{"formula": "TlBiOF2", "sg": "No. 129", "xc": "optB86b-vdW", "ρ_calc [g/cm3]": 8.23, "E_hull (compound itself excluded from the hull) [meV/atom]": 52}
{"formula": "NaSrRu8O16", "sg": "No. 83", "xc": "r2SCAN", "average volume per atom [Å^3/atom]": 11}
{"formula": "Tl2CuF4", "sg": "Cmce", "xc": "r2SCAN", "average volume per atom [Å^3/atom]": 17}
{"formula": "KBiP2S6", "sg": "No. 7", "xc": "r2SCAN+rVV10", "magnetization M [μ_B/atom]": 0.0}
{"formula": "NOBr", "sg": "No. 62", "xc": "HSE06+D3", "magnetization M [μ_B/atom]": 0.0}
{"formula": "ordered Cd0.5Zn0.5Cl2", "sg": "No. 13", "xc": "r2SCAN+rVV10", "ρ_calc [g/cm3]": 3.89, "E_hull (compound itself excluded from the hull) [meV/atom]": 17, "E_coh [eV per atom]": 2.79}
{"formula": "NaPt2Zn3", "sg": "No. 191", "xc": "r2SCAN", "B_0 [GPa]": 98}
{"formula": "Pa2Ru2Sn", "sg": "P4/mbm", "case": "compare: mixture", "xc": "LDA against the same mixture", "formation energy with respect to competing phases (LDA) [meV/atom]": -33}
{"formula": "Ge5Sb2Te5", "sg": "No. 8", "xc": "r2SCAN+D4", "theoretical electronic band gap [eV]": 0.3}
{"formula": "Cs3Sb2I3Br6", "sg": "No. 156", "xc": "r2SCAN+rVV10", "average volume per atom [Å^3/atom]": 40}
{"formula": "Pr2SiB5", "sg": "No. 65", "xc": "PBE", "remark": "4f moments left out", "magnetization M [μ_B/atom]": 0.0}
{"formula": "Ca2PbO4", "sg": "Pbam", "xc": "r2SCAN", "shear modulus G [GPa]": 59, "elastic modulus [GPa]": 152}
{"formula": "CuMnBr4", "sg": "P-1", "xc": "r2SCAN+U+rVV10", "ρ_calc [g/cm3]": 4.94}
{"formula": "TlCl", "sg": "No. 225", "experiment": "TlCl (Pm-3m): formation enthalpy = -204.9 kJ/mol, or -1.062 eV/atom (298 K)", "xc": "PBE", "formation energy from the elements [eV per atom]": -1.1}
{"formula": "CsBiFe2O5", "sg": "P2/c", "xc": "PBE+U", "magnetization M [μ_B/atom]": 0.0}
{"formula": "LaAsTe", "sg": "P21/m", "experiment": "LaAsTe (Pnma): volume = 28.05 Å³/atom (153 K, diffraction)", "xc": "r2SCAN+rVV10", "average volume per atom [Å^3/atom]": 29}
{"formula": "CeCo2Ni2Si", "sg": "No. 65", "xc": "r2SCAN", "average volume per atom [Å^3/atom]": 14}
{"formula": "rhombohedral pyrochlore La3Co2Sb3O14", "xc": "r2SCAN+U", "B_0 [GPa]": 167}
{"formula": "Cs2SrSn4", "sg": "No. 11", "xc": "r2SCAN", "formation energy from the elements [eV per atom]": -0.5}
{"formula": "LiCrH2O", "sg": "No. 44", "xc": "r2SCAN", "ρ_calc [g/cm3]": 2.73, "E_hull (compound itself excluded from the hull) [meV/atom]": 208, "E_coh [eV per atom]": 3.39}
{"formula": "PbFeF5", "sg": "No. 15", "xc": "r2SCAN+U", "formation energy from the elements [eV per atom]": -2.6}
{"formula": "Ca4TiN4", "sg": "No. 2", "xc": "PBE", "formation energy from the elements [eV per atom]": -1.1}
{"formula": "Rh5Be4Si", "sg": "No. 166", "xc": "r2SCAN", "average volume per atom [Å^3/atom]": 11}
{"formula": "SrCoOSe", "sg": "P63mc", "case": "compare: mixture", "xc": "PBE against the same mixture", "PBE energy relative to the mixture of competing phases [meV/atom]": 18}
{"formula": "Ce2Ag8Al9", "sg": "No. 166", "xc": "PBE", "magnetization M [μ_B/atom]": 0.0}
{"formula": "KNi2Se2", "sg": "I4/mmm", "case": "compare: mixture", "experiment": "volume = 20.49 Å³/atom (diffraction)", "xc": "LDA", "V_0 (LDA) [Å^3/atom]": 18.28, "E_f (LDA) [eV per atom]": -0.569, "LDA max. site moment [μB]": 0.00}
{"formula": "Fe3OCl6", "sg": "No. 38", "xc": "r2SCAN+U+rVV10", "ρ_calc [g/cm3]": 2.81}
{"formula": "Li5NiN2", "sg": "P-3m1", "xc": "PBE", "average volume per atom [Å^3/atom]": 11}
{"formula": "SrSi6N8", "sg": "No. 44", "xc": "PBE", "ρ_calc [g/cm3]": 3.39, "E_hull (compound itself excluded from the hull) [meV/atom]": -7, "E_coh [eV per atom]": 5.83}
{"formula": "LiYTe2", "sg": "P-3m1", "xc": "r2SCAN+rVV10", "ρ_calc [g/cm3]": 5.12, "E_hull (compound itself excluded from the hull) [meV/atom]": -39}
{"formula": "zincblende HgS", "experiment": "formation enthalpy = -53.6 kJ/mol (metacinnabar, 298.15 K)", "xc": "r2SCAN+rVV10", "formation energy from the elements [eV per atom]": -0.2}
{"formula": "MnAsO4·H2O", "sg": "No. 15", "experiment": "volume = 9.94 Å³/atom (4 K, diffraction)", "xc": "r2SCAN+U", "average volume per atom [Å^3/atom]": 11}